Calculated properties

Crystal & Space group & Method & Result & measured \\
\hline
AlGaO3 & R-3, rhombohedral & PBE+D3(BJ) & computed minimum direct band gap 3.845 eV & AlGaO3 (alloy, R-3c): band gap 6.45 eV (film, XPS energy-loss onset) \\
RuPdSi4 & R-3m & PET-OMat-S (machine-learned potential) & cell volume per atom 15.7 Å³ per atom & - \\